We ran HSEsol on the (11-20) surface plane of trigonal FeCo3Pd2 (space group P3m1, no. 156) (3.9 Å thin film) (remark: doubtful) and found that its spin polarization near the Fermi level is -19.58 %. We ran DFT (PBEsol) on fcc iron and found that its spin polarization near the Fermi level is -34.00 %. We ran HSE06 hybrid DFT on the point defect Cr_Ca in orthorhombic CaTi2O4 (space group Cmcm, no. 63) (1/6 substitution) and found that its spin polarization near the Fermi level is 37.53 %, its total spin moment m_s of the cell is 2 μ_B and its max. atomic spin moment m_s is 3.104 μ_B. We ran r2SCAN meta-GGA on a (001) surface slab of V4Pd5 (thickness ≈ 7 Å, Ni substituted for the outermost Pd) and found that its spin polarization near the Fermi level is 2.90 % and its max. atomic spin moment m_s is 2.111 μ_B. We ran r2SCAN meta-GGA on the point defect Cu_Pd (site 3 of 4) in tetragonal Pd9NiIn2 (space group P4/mmm, no. 123) (1/18 substitution) (remark: doubtful) and found that its spin polarization near the Fermi level is -28.05 %, its total spin moment m_s of the cell is 3.93 μ_B and its max. atomic spin moment m_s is 1.005 μ_B. We ran DFT (PBEsol) on hexagonal YPt2Ni3 (space group P6/mmm, no. 191) (remark: doubtful) and found that its spin polarization near the Fermi level is -9.71 % and its max. atomic spin moment m_s is 0.181 μ_B. When triclinic Cu2Co2Cl6IBr (space group P1, no. 1) is calculated with DFT (PBEsol) (remark: doubtful), the spin polarization near the Fermi level is -41.49 %. We ran DFT-LDA on tetragonal UPtGa5 (space group P4/mmm, no. 123) (remark: not the ground state; doubtful) and found that its spin polarization near the Fermi level is 29.21 % and its max. atomic spin moment m_s is 0.710 μ_B. Experimentally, UPtGa5 (P4/mmm) has an ordered moment of 0.24 μB (for U, neutron diffraction). When the point defect Pt_Fe (next to 4 Fe and 4 Ga) in D03 Fe3Ga (1/24 substitution) is calculated with r2SCAN-L, the spin polarization near the Fermi level is -47.21 %, the total spin moment m_s of the cell is 54.07 μ_B and the max. atomic spin moment m_s is 2.525 μ_B. We ran DFT (PBEsol) on Mg substituting for Ti in L12 TiCo3 (space group Pm-3m) (1 in 8) (remark: doubtful: the cells may be in different spin or electronic states, so their differences needn't come from the stated change) and found that its spin polarization near the Fermi level is -50.36 %, its total spin moment m_s of the cell is 22.11 μ_B and its max. atomic spin moment m_s is 1.135 μ_B. When the point defect Mn_Ta (8-fold site) in rhombohedral Ta3Ru4Al (space group R-3m, no. 166) (1/12 substitution) is calculated with HISS (remark: doubtful), the spin polarization near the Fermi level is 11.33 % and the total spin moment m_s of the cell is 4.263 μ_B. We ran r2SCAN+rVV10 on the (100) surface of TaCo2Al5 (space group I4/mmm) (5.8 Å film) (remark: doubtful) and found that its spin polarization near the Fermi level is -13.04 %.